As measured, Co2FeSi (Fm-3m) has a saturation moment per atom of 1.492 μB (L2_1 Heusler, 5 K, SQUID magnetometry). According to DFT-LDA, L21 Co₂FeSi has a magnetization M of 1.18 μB per atom.
According to PBEsol+U, CdCoF₄ (#65) (strained +3% in shear between [001] and [100]) has a magnetization M of 0.50 μB per atom.
At the GGA-PBE level, NiSiV (#216) shows a magnetization M of 0.30 μB per atom.
According to HSE, MnS (#36) (under uniaxial strain of +1.5% in the [100] direction) has a magnetization M of 0.00 μB per atom.
At the GGA-PBE level, O₆SbSr₂V (#123) shows a magnetization M of 0.15 μB per atom.
According to GGA-PBEsol, CuCo7 (P4/mmm) has a magnetization M of 1.44 μB per atom.
In the lab, unstrained GdH3O3 (P63/m) shows a saturation moment per atom of 0.9986 μB (powder, in a saturating field, 2 K, SQUID magnetisation). At the GGA-PBE level, GdH₃O₃ (#176) (+1% (0001) biaxial strain, out-of-plane dimension fixed) shows a magnetization M of 1.00 μB per atom.
At the GGA-PBEsol level, AlFe₃Ni₃Sb (#38) (under biaxial strain of -0.75% in the (001) plane) shows a magnetization M of 0.77 μB per atom.
At the GGA-PBE level, CoRu (#8) (under uniaxial strain of -3% in the [001] direction) shows a magnetization M of 0.21 μB per atom.
At the GGA-PBEsol level, CeAuSn (P63mc) shows a magnetization M of 0.33 μB per atom.
At the GGA-PBE level, a 2D slab of CdCl₄Mn shows a magnetization M of 0.83 μB per atom.
At the GGA-PBEsol level, AlLa₂NiO₆ (#123) shows a magnetization M of 0.02 μB per atom.
According to PW91, Co₂Fe₂NiPd₃ (#10) (+1.6% (001) biaxial strain, out-of-plane dimension fixed) has a magnetization M of 1.45 μB per atom.
According to GGA-PBE, BiFe₂O₆Ti (#146) (at 3 gigapascals) has a magnetization M of 0.01 μB per atom.
According to GGA-PBE, GdHgPb (#194) has a magnetization M of 2.38 μB per atom.
According to r²SCAN, HfVO4 (Cmmm) (+1.5% uniaxial strain along [001]) has a magnetization M of 0.17 μB per atom.
According to r²SCAN, Li₃Ni₄O₈Sn (#2) has a magnetization M of 0.06 μB per atom.
According to GGA-PBEsol, AlBiFe₂O₆ (#146) (lattice parameters set to TiBiFe₂O₆ values) has a magnetization M of 0.00 μB per atom.
At the GGA-PBEsol level, CdMnS₃Zn (#44) shows a magnetization M of 0.00 μB per atom.
At the r²SCAN level, Cr₂MgO₄ (#141) (under biaxial strain of +2% in the (001) plane) shows a magnetization M of 0.00 μB per atom.
According to DFT-LDA, O'3-NaNiO2 (C2/m) (-2.4% biaxial strain in the (001) plane) has a magnetization M of 0.25 μB per atom.
At the GGA-PBE level, L21 Co₂FeIn shows a magnetization M of 1.27 μB per atom.
According to HSE03, CoGe (Pm-3m) has a magnetization M of 0.48 μB per atom.
According to GGA-PBEsol, Ca₃O₇OsZr (#107) has a magnetization M of 0.01 μB per atom.